- Sr4PbTe3Se2 (Cm, monoclinic): optB88-vdW (remark: doubtful: it includes the strain energy of another functional's geometry) formation enthalpy -1.8 eV per atom
- In3BiPt (Cm): SG4 density of states N(E) averaged over approximately E_F ± 0.4 eV 0.432 states/eV per atom
- In3PAsSb (P3m1, trigonal): DFT (LDA) formation enthalpy -0.1 eV per atom
- wurtzite AlN (P63mc), +1% uniaxial strain along [0001]: hybrid DFT (HSE06) theoretical band-gap energy 5.6 eV; vs measured: unstrained AlN (wurtzite, P63mc): band gap = 6.28 eV (300 K)
- Ag2CuAsTe4 (I-4, tetragonal), -1% equibiaxial strain in (110): DFT (r2SCAN) (remark: without LO-TO splitting) top zone-centre optical mode 198 cm-1
- InBiO4 (Cmmm): hybrid DFT (HSE06) electron band mass 0.16 m_e
- ordered GaP0.25As0.75 (Pmm2, orthorhombic): r2SCAN+D3(BJ) theoretical minimum vertical band gap 1.352 eV; vs measured: GaP0.25As0.75 (alloy, F-43m): band gap = 1.72 eV (film, photoluminescence)
- CdSiF6 (R-3): vdW-DF3-opt1 average volume per atom 12 A^3/atom